First-principles data

* YBiTiO5 (Pnma), temperature: 300: Boltzmann equation in r2SCAN+rVV10 mean phonon Γ/ω at 300 K (r2SCAN BTE) 15.06 %
* LiAlP₂S₆ (P-31c, no. 163): HSE06+D3 magnetization M 0.00 μB per atom
* BaLa₄Si₃O₁₃ (P-3, no. 147): Boltzmann equation in r2SCAN relative coherence contribution to the lattice thermal conductivity at 300 K (BTE, r2SCAN) 28.31 %, max-to-min anisotropy ratio of the phonon thermal conductivity at 300 K from r²SCAN BTE calculations 1.11, worst-direction phonon thermal conductivity kph at 300 K (Boltzmann transport, r2SCAN) 1.61 W/mK, mean fractional phonon linewidth ⟨Γ/ω⟩ at T = 300 K from r²SCAN 3.3 %, isotropic average of the lattice thermal conductivity at 300 K at the r2SCAN level 1.67 W/mK
* silicon dioxide (Ibam, no. 72): r2SCAN meta-GGA mean atomic volume 13.7 Å^3/atom [measured: SiO2 (P3221): volume 12.56 Å³/atom (diffraction)]
* Mo2O5 (Cmm2): r2SCAN+U mass density 4.70 g/cm³, ΔE vs. competing phases 71 meV atom⁻¹
* LiCuFeSnS₄(11-1) (Pm, no. 6): r2SCAN meta-GGA surface energy per unit area 0.38 J m⁻²
* CaCdSe₂ (R-3m, no. 166), carriers: electrons, per-atom: 0.1: r2SCAN meta-GGA r2SCAN superconducting Tc for n-type doping of 0.1 electrons/atom 0.5 K, anisotropic Tc at a doping of 0.1 electrons per atom (r2SCAN) 0.6 K, e-ph coupling parameter for 0.1 excess electrons per atom using the r²SCAN functional 0.40, α²F-weighted log-average phonon energy from r2SCAN with 0.1 excess electrons per atom 10.2 meV
* ScZr4C4O (I4/mmm): phonons alone in r2SCAN, at 300 K electron MFP at 300 K (r²SCAN, incl. SOC correction if any) 12.6 nm, resistivity due to electron-phonon scattering at 300 K 20.51 uOhm cm